Simulation summary

formula & space group & functional & remark & result & measured \\
\hline
Sr2NbMoO6 & P4/mmm & r²SCAN & - & maximum atomic magnetic moment μ_max 1.03 μB; saturation magnetization 0.00 T; magnitude of the spin polarisation of the Fermi-level density of states 0.0 %; FM stabilisation energy against the most favourable competing order -282.3 meV per magnetic atom & - \\
FeRh4 & I4/m & r²SCAN & - & maximum atomic magnetic moment μ_max 3.34 μB; saturation magnetization 0.00 T; magnitude of the spin polarisation of the Fermi-level density of states 0.0 %; FM stabilisation energy against the most favourable competing order -44 meV per magnetic atom & - \\
K2CoO3 & Cmcm & r²SCAN & - & maximum atomic magnetic moment μ_max 2.75 μB; saturation magnetization 0.00 T; FM stabilisation energy against the most favourable competing order -390 meV per magnetic atom & - \\
LuVO3 & Pnma & r2SCAN+U & - & maximum atomic magnetic moment μ_max 1.52 μB; saturation magnetization 0.43 T; FM stabilisation energy against the most favourable competing order 3 meV per magnetic atom & ordered moment 1.2 μB (single crystal, for V, single-crystal neutron diffraction and spherical neutron polarimetry) \\
Li3La3Ir2O12 & P1 & r²SCAN & - & maximum atomic magnetic moment μ_max 1.08 μB; saturation magnetization 0.00 T; FM stabilisation energy against the most favourable competing order -39 meV per magnetic atom & - \\
NaCuFe2O4 & P2_1 & r²SCAN & - & maximum atomic magnetic moment μ_max 3.49 μB; saturation magnetization 0.00 T; FM stabilisation energy against the most favourable competing order -357 meV per magnetic atom & - \\
VAlB & Cmcm & r²SCAN & the magnetic order is undecided & maximum atomic magnetic moment μ_max 0.20 μB; saturation magnetization 0.08 T; magnitude of the spin polarisation of the Fermi-level density of states 30 %; FM stabilisation energy against the most favourable competing order 0.0 meV per magnetic atom & - \\
Fe3Al2Cr3O12 & R3 & r²SCAN & - & maximum atomic magnetic moment μ_max 3.83 μB; saturation magnetization 0.49 T; FM stabilisation energy against the most favourable competing order -163 meV per magnetic atom & - \\